* γ-TaNO: MACE-MPA-0 (machine-learned potential) volume per atom 13.9 Å³/atom; vs experiment: volume = 13.51 Å³/atom (diffraction)
* PbSi11 (space group P3m1): GFN1-xTB (tight binding) volume per atom 23.4 Å³/atom
* Sc2AlBiO6 (space group R3), +2% biaxial strain in the (0001) plane: LDA volume per atom 11.4 Å³/atom
* SnGe2Si3N8 (space group Pm): PBEsol volume per atom 11.9 Å³/atom
* GaB2N2Sb (space group Cm), at a pressure of 8 GPa: rVV10 volume per atom 14.7 Å³/atom
* LiCu3O2 (space group R-3m), at a pressure of 2.5 GPa: PET-OMAD-S (machine-learned potential) volume per atom 12.0 Å³/atom
* K5NaTe3 (space group P-62m): PBE volume per atom 45.1 Å³/atom
* ErTaO2S2 (space group R-3m): PBEsol volume per atom 15.0 Å³/atom
* cubic SrTiO3 (space group Pm-3m): PW91 volume per atom 12.2 Å³/atom; vs experiment: volume = 11.85 Å³/atom (diffraction)
* Mo3CrN4 (space group P-3m1), uniaxially strained by +1.6% along [1-100]: r2SCAN volume per atom 9.6 Å³/atom
* cubic perovskite NdAlO3 (space group Pm-3m): MACE-MPA-0 (machine-learned potential) volume per atom 10.8 Å³/atom; vs experiment: NdAlO3 (R-3c): volume = 10.69 Å³/atom (diffraction)
* In2YAlN4 (space group P3m1), +0.75% (0001) biaxial strain: PET-OMAD-S (machine-learned potential) volume per atom 14.9 Å³/atom